Crystal	Symmetry	experiment	Method	Result
AgCaSb	Pnma	-	HSE06	calculated band gap 0.5 eV
VMgAgO4	Pnma	-	HSE06	calculated least direct gap 3.92 eV
marcasite-type ruthenium diphosphide	-	band gap = 0.8 eV (298 K, handbook value)	HSE06	calculated band gap 1.1 eV
PtBi2	P31m	-	r2SCAN+rVV10	magnetic moment 0.0 μB per atom
antimony selenobromide (SbSeBr)	Pnma	-	a calculation of effective masses (r2SCAN on HSE06's structure, without spin-orbit coupling)	hole mass in the lightest direction 1.64 mₑ; hole mass in the heaviest direction 5.16 mₑ; holes' distance to the next band at their edge 0.20 eV; electrons' least distance to the next band, among the states near their edge 0.00 eV; holes' least distance to the next band, among the states near their edge 0.00 eV; mean mass of the heavier carrier in r2SCAN 2.80 mₑ
TaHf2SrS6	C2/m	-	r2SCAN	calculated band gap 0.0 eV
KH2ClF6	P-1	-	HSE06	calculated least direct gap 5.69 eV; density 2.04 g/cm³
AlK2HF4	P4/mmm	-	r2SCAN	volume 16 Å³ per atom
Li4AgH3	I4mm	-	r2SCAN	width of the clear window above the lowest plasmon 0.28 eV; width of the hyperbolic range of photon energy 1.23 eV; chroma C* 30; lightness L* 47; redness a* 28; yellowness b* -11
MgRaCl4	I41/a	-	r2SCAN+rVV10	calculated band gap 5.8 eV
NaRbSiO3	P21	-	r2SCAN+rVV10	energy above competing phases 11 meV/atom
AuBaHSe	R3m	-	HSE06	calculated least direct gap 3.54 eV; density 5.32 g/cm³
TlNaO	Pnma	-	r2SCAN+rVV10	bulk modulus 35 GPa
Li5S2Cl	R3m	-	r2SCAN	magnetic moment 0.0 μB per atom
kyawthuite (bismuth antimonate)	-	-	a calculation of effective masses (r2SCAN on HSE06's structure, without spin-orbit coupling)	mean hole mass 2.18 mₑ; density-of-states mass of the electrons 1.45 mₑ; electron mass in the lightest direction 0.45 mₑ; electron mass in the heaviest direction 3.41 mₑ; electrons' distance to the next band at their edge 0.74 eV; density-of-states mass of the holes 3.85 mₑ
HfCa2N2H	P-3m1	-	r2SCAN	density 5.86 g/cm³; energy above competing phases 91 meV/atom; cohesive energy 5.03 eV/atom; states at Fermi level 0.25 per eV per atom